DFT results

Formula	Space group	Case	Method	Remark	Result	expt.
tetragonal perovskite strontium stannate	-	+0.75% uniaxial strain along [001]	rigid-ion Morse (force field)	-	energy relative to the unstrained cell 0.543 meV/atom; uniaxial stress, positive in tension 1.712 GPa	-
β-Sn	I41/amd	-	DFT (PBE)	-	lowest optical phonon at the zone centre (negative if imaginary) 43.08 cm⁻¹	-
HfZrTi₂S₈ (hafnium zirconium titanium sulfide)	Pm	-	SCAN	doubtful: it includes the strain energy of another functional's geometry	formation energy -1.6 eV per atom	-
Cu₂BiSb (copper bismuth antimonide)	P-6m2	-1% biaxial strain in the (0001) plane	DFT (PBE)	doubtful	strain normal to the (0001) plane 1.096 %	-
K₆Si₂O₇	P2₁/c	at 16 GPa	DFT (PBE)	-	volume 14 Å³ per atom	K6Si2O7 (P21/c) at ambient pressure: volume 17.05 Å³/atom (diffraction)
sodium tetrathiostannate	P-42₁c	+2% uniaxial strain along [110], other dimensions held	DFT-LDA	-	theoretical smallest direct gap 1.990 eV	-
ScBi2FeO6	R3	+0.75% biaxial strain in the (0001) plane	DFT (PBEsol)	not the ground state; without LO-TO splitting	highest zone-center phonon frequency 624 cm⁻¹	-
hafnium	Fm-3m	-	DFT (PBEsol)	-	density of states within about 0.2 eV of the Fermi level 1.425 states/eV per atom; mean Fermi velocity 4.781 10⁵ m/s; shear modulus (Hill average) 47.50 GPa; Young's modulus (Hill average) 124.5 GPa; elastic constant C11 148.0 GPa; elastic constant C12 90.27 GPa	Hf (P63/mmc): Young's modulus 137.9 GPa (typical value, varies with source and treatment); Hf (hcp, P63/mmc): shear modulus 56 GPa
Mg₃B₂CrO₈	Pc	-	r2SCAN meta-GGA	-	net magnetic moment 0.1 μB per atom	-
312 MAX phase Ti₃C₂Ge	-	-0.8% biaxial strain in the (0001) plane	DFT (PBEsol)	-	strain normal to the (0001) plane 0.471 %	-
Ta₂Mo₂SeTe₇	P3m1	-	rev-vdW-DF2	-	volume 26 Å³ per atom	-
ZrSSe	-	2D sheet, +0.5% biaxial strain in its plane	optB86b-vdW	-	energy relative to the unstrained cell 0.469 meV/atom; mean in-plane stress, positive in tension 0.430 N/m	-
HfZrNbGeO8	I-4	-	DFT (PBE)	doubtful: it includes the strain energy of another functional's geometry	formation energy -2.7 eV per atom	-
InAl₃P₄ (indium aluminum phosphide)	R3m	+1.5% biaxial strain in the (10-10) plane	WC	-	volume 22 Å³ per atom	-
silver indium oxide	P3m1	-	MACE-MPA-0 (machine-learned potential)	-	lowest optical phonon at the zone centre (negative if imaginary) 33.95 cm⁻¹	-
BaAg₂SnS₄ (barium silver tin sulfide)	I222	+2.25% shear strain between [100] and [010]	revPBE	-	hole mass (harmonic mean over directions) 0.495 m_e; energy relative to the unstrained cell 0.599 meV/atom; shear stress 0.306 GPa	-
wurtzite AlN	P63mc	+1.2% biaxial strain in the (0001) plane	HSE06@PBE	-	theoretical smallest direct gap 5.274 eV	unstrained AlN (adamantine, P63mc): band gap 6.2 eV (300 K)
MoSTe	P-3m1	+3% biaxial strain in the (0001) plane, other dimensions held	HSE06 hybrid DFT	-	theoretical smallest direct gap 1.663 eV	-
LuAlSi₂O₇	C2/c	on the lattice of LuScSi2O7	HSE06 hybrid DFT	-	theoretical band gap 5.6 eV	-
AuSbSe2	P3m1	on the lattice of AuSbS2	DFT (PBEsol)	-	mean distance to the nearest neighbour 2.695 Å; mean distance from the Se site to its 4 nearest neighbours 2.713 Å	-
cubic Laves phase CaAl₂	-	-	r2SCAN meta-GGA	-	density of states within about 0.2 eV of the Fermi level 0.405 states/eV per atom	-
Pt3Zn3Bi2	Pmm2	-	WC	-	density of states within about 0.2 eV of the Fermi level 0.397 states/eV per atom	-
GeSi3C3Sn	P3m1	+1% biaxial strain in the (0001) plane	rev-vdW-DF2	-	strain normal to the (0001) plane -0.163 %	-
TaTiCSi	R3m	-	DFT (PBE)	without LO-TO splitting	highest zone-center phonon frequency 656 cm⁻¹	-
Re₃S₄Se₂	-	2D sheet, on the lattice of W3S4Se2	DFT (PBE)	-	density of states within about 0.2 eV of the Fermi level 0.336 states/eV per atom	-
AlGaZnO₄ (aluminum gallium zinc oxide)	Imma	-	DFT (PBE)	-	theoretical band gap 3.2 eV	-
MnFeCoNi₅ intermetallic	Pmm2	-	PET-OMat-S (machine-learned potential)	-	volume 11 Å³ per atom	-
zinc metastannate	C2/m	+3% uniaxial strain along [001]	HSE06@PBE	-	theoretical band gap 2.8 eV	ZnSnO3 (phase not stated): band gap 3.5 eV (1e+20 carriers per cm³)
Pb₂ZrHfO₆ (lead zirconium hafnium oxide)	P4mm	-	RPBE	-	hole mass (harmonic mean over directions) 0.646 m_e	-
GeBi₂Te₄	-	2D sheet, -1% uniaxial strain along a shortest lattice vector	SCAN	-	hole mass (harmonic mean over directions) 0.445 m_e	-
Ta₂TiVC₄ (tantalum titanium vanadium carbide)	Pmmm	+1.6% biaxial strain in the (010) plane	PET-OMat-S (machine-learned potential)	-	energy relative to the unstrained cell 10.59 meV/atom; mean in-plane stress, positive in tension 9.665 GPa	-
cadmium telluride	P6₃/mmc	-	revPBE	-	bulk modulus 44 GPa	CdTe (F-43m): bulk modulus 42.9 GPa